Computed values

formula, symmetry, system, theory, remark, result, experimental value
GeInSbSe₄, -, 2D slab, rev-vdW-DF2, -, CBM depth below vacuum 5.09 eV, -
Al4NPAs2, R3m, -, MACE-MPA-0 (machine-learned potential), -, lowest q = 0 optical phonon frequency ν_opt (minus sign if imaginary) 61.35 cm⁻¹, -
Bi₂Sn₂Ni₃, C2/m, -, PET-OMat-S (machine-learned potential), -, isotropic shear modulus μ (Hill approximation) 31.50 GPa; E_Hill 83.56 GPa; VRH Poisson's ratio 0.326; longitudinal wave velocity of the polycrystalline aggregate 3.496 km/s; vt (polycrystal) 1.775 km/s; Debye temperature from elastic constants 219.2 K, -
Ga₂AlN₃, Cmc2₁, +2.4% [010] uniaxial strain, DFT (PBEsol), without LO-TO splitting, ω_max(Γ) 692 cm⁻¹, -
ordered Cd₀.₅Zn₀.₅Te, P4̄m2, "-3% biaxial strain parallel to (001), zero out-of-plane strain", bond-order (force field), -, strain energy 17.04 meV per atom; half-trace of the in-plane stress tensor (compression negative) -3.191 GPa, -
WTeO₆, P4/mmm, -, r2SCAN meta-GGA, doubtful, DOS near EF (about ±0.2 eV) 0.034 states/eV per atom, -
HgCd₅S₅Se, P3m1, -, LAK, -, computed energy band gap 1.17 eV, -
beta-TeO₃, -, under an applied pressure of 10 GPa, DFT (PBE), -, relative volume variation -8.933 %, -
MgZn3O4, P3m1, -, DFT (PBE), doubtful: it includes the strain energy of another functional's geometry, ΔEf -1.88 eV/atom, -
Ga₆P₂As₃Sb, Cm, -, DFT (PBE), -, volume 24.2 Å³ per atom, -
InAlO3, R3c, -, r2SCAN meta-GGA, -, ΔEf -2.52 eV/atom, -
Co₃Ir₃MoNb, Pm, -, optB88-vdW, -, magnetization M 0.09 μ_B/atom, -
BaFe2SnO6, R3, -, SevenNet-0 (machine-learned potential), -, c44 35.10 GPa; VRH Poisson's ratio 0.320; longitudinal wave velocity of the polycrystalline aggregate 5.540 km/s; vt (polycrystal) 2.851 km/s; Debye temperature from elastic constants 404.5 K, -
ScGe₂SbSe₅, P3m1, under biaxial strain of -1.5% in the (0001) plane, rev-vdW-DF2, -, conduction-band effective mass 0.57 m_0, -
2H-SiC, P6₃mc, -, DFT (PBE), -, c33 533.3 GPa; c44 151.6 GPa; VRH Poisson's ratio 0.164; empirical Vickers hardness estimate 27.94 GPa; longitudinal wave velocity of the polycrystalline aggregate 12.05 km/s; vt (polycrystal) 7.639 km/s, "SiC (alpha, P63mc): Poisson's ratio 0.14 (ceramic, 298 K, hot-pressed); SiC (hexagonal, P63mc): Vickers hardness 24.52 GPa (load 50-1000 g); SiC (phase not stated): longitudinal speed of sound 11.94 km/s (typical polycrystalline ceramic, density 3.16 g/cm3), transverse speed of sound 7485 m/s (ceramic)"
alpha-PbO2-type SnO₂, Pbcn, -, HSE06@PBE, -, computed direct band gap 2.734 eV, "SnO2 (Pbcn): band gap 3.74 eV (film, optical transmission)"